Calculated properties

PET-OMat-S (machine-learned potential) run on CuSnBi (P-43m) finished: shear modulus (Hill average) = 9.29 GPa, Young's modulus (Hill average) = 26.40 GPa, elastic constant C11 = 88.67 GPa, elastic constant C12 = 38.12 GPa, elastic constant C44 = 4.03 GPa, Poisson's ratio (Hill average) = 0.420
PBE0 run on Be3HgSe4 (P-43m) finished: bulk modulus = 72 GPa
DFT-LDA run on IrTeBr (Pmmn) finished: density of states within about 0.2 eV of the Fermi level = 0.193 states/eV per atom
HSE06 hybrid DFT run on AlYGeO5 (Pbam), (010) in-plane biaxial strain of +4.5% finished: calculated band gap = 5.50 eV
r2SCAN meta-GGA run on Ba2Co3P3 (Immm) finished: density of states within about 0.4 eV of the Fermi level = 0.495 states/eV per atom, spin polarisation near the Fermi level = -29.90 %, largest spin moment on one atom = 1.673 μB
r2SCAN meta-GGA run on TiGeO4 (I-4) (remark: doubtful) finished: hole mass (harmonic mean over directions) = 3.381 m_e
r2SCAN meta-GGA run on PdPtRhCr (P4mm), (100)-plane biaxial strain: +3%, cell clamped out of plane finished: mean distance to the nearest neighbour = 2.692 Å, shortest distance from Pd to its first shell of neighbours = 2.714 Å, longest distance from Pd to its first shell of neighbours = 2.913 Å
HSE06 hybrid DFT run on BiMgKI6 (P312), under 3 GPa finished: calculated band gap = 3.44 eV
EAM (force field) run on Ni4PdCo2Pt (Pmmm) finished: volume = 11.8 Å³/atom
r2SCAN meta-GGA run on Al2PtRh2IrMn2 (P-4m2) finished: elastic constant C13 = 151.8 GPa, elastic constant C33 = 319.6 GPa, elastic constant C44 = 124.9 GPa, largest spin moment on one atom = 3.911 μB, Poisson's ratio (Hill average) = 0.282, longitudinal speed of sound in a polycrystal = 5.549 km/s
PET-OMat-S (machine-learned potential) run on GaKCs2F6 (Fm-3m) finished: volume = 19.2 Å³/atom
RS-DDH run on C6H18Cl4P2Si (P21/c) finished: calculated smallest direct gap = 7.179 eV
BLYP run on PtCo4Ti5 (P4/mmm) finished: density of states within about 0.2 eV of the Fermi level = 1.203 states/eV per atom, spin polarisation near the Fermi level = 16.82 %, largest spin moment on one atom = 0.689 μB
DFT (PBEsol) run on Co5FeCr6 (Immm) finished: net moment = 1.36 μB/atom
r2SCAN+D3(BJ) run on ordered MoSe1.5Te0.5 (Pm) finished: lattice constant a = 6.095 Å, lattice constant b = 3.319 Å, lattice constant c = 6.623 Å, density = 6.897 g/cm³, mean distance to the nearest neighbour = 2.563 Å
SevenNet-0 (machine-learned potential) run on columbium carbide (P-6m2), uniaxially strained by +0.8% along [0001] finished: volume = 11.9 Å³/atom; vs experimental value: unstrained NbC (Fm-3m): volume = 11.16 Å³/atom (diffraction)
HSE06+D3 run on tetradecafluoropentacene (C2/m), under 4 GPa (remark: doubtful: two programs disagree under rVV10) finished: change in volume = -15.73 %
HSE06 hybrid DFT run on MnMo5 (Cmmm) (remark: not the ground state) finished: volume = 15.4 Å³/atom
PET-MAD-S 1.6 (machine-learned potential) run on In2AgPt3 (P4/mmm) finished: energy of formation = -0.36 eV/atom
rev-vdW-DF2 run on PbSi2C2 (R3m) finished: energy of formation = 0.49 eV/atom
DFT (PBEsol) run on Zn2Cd2SSeTe2 (Amm2), -1.6% biaxial strain in the (001) plane finished: lattice constant a = 4.133 Å, lattice constant b = 8.414 Å, lattice constant c = 12.31 Å, density = 5.601 g/cm³, mean distance to the nearest neighbour = 2.498 Å, shortest distance from S to its first shell of neighbours = 2.403 Å
PET-OMat-S (machine-learned potential) run on ZnPt2La3Mg3 (P-62m) finished: bulk modulus = 57 GPa
PET-OMat-S (machine-learned potential) run on MnMgSe2 (P-4m2) finished: volume = 26.3 Å³/atom
M05 run on 15R-SiC (R3m) finished: calculated band gap = 3.63 eV; vs experimental value: band gap = 3.0 eV (15R, indirect)
rVV10 run on C12H10Cl2HgN2O4 (P-1), under 1 GPa (remark: doubtful) finished: hole mass (harmonic mean over directions) = 2.025 m_e
rigid-ion Morse (force field) run on ZrBa6O8 (Fm-3m) finished: longitudinal speed of sound in a polycrystal = 4.272 km/s, transverse speed of sound in a polycrystal = 2.409 km/s, elastic Debye temperature = 288.8 K
EAM (force field) run on Cu5Co3PtNi (P4mm) finished: elastic constant C44 = 90.10 GPa, Poisson's ratio (Hill average) = 0.327, longitudinal speed of sound in a polycrystal = 4.666 km/s, transverse speed of sound in a polycrystal = 2.366 km/s, elastic Debye temperature = 348.0 K
DFT (PBEsol) run on Lu8AsPS4 (Amm2) finished: energy of formation = -1.51 eV/atom
r2SCAN+rVV10 run on copper monoxide (Cmce), applied [010]–[100] shear of +0.75% finished: density of states within about 0.2 eV of the Fermi level = 0.647 states/eV per atom, energy relative to the unstrained cell = 0.114 meV/atom, shear stress = 0.135 GPa
r2SCAN meta-GGA run on SnPb4STe4 (I4/mmm), uniaxially strained by -1.6% along [001] finished: volume = 32.6 Å³/atom
r2SCAN meta-GGA run on Ni3CoZr2Ge3 (Amm2), (001) in-plane biaxial strain of +1% finished: volume = 14.3 Å³/atom
WC run on cesium metaniobate (P4mm) finished: volume = 17.6 Å³/atom; vs experimental value: CsNbO3 (P21/c): volume = 18.67 Å³/atom (diffraction)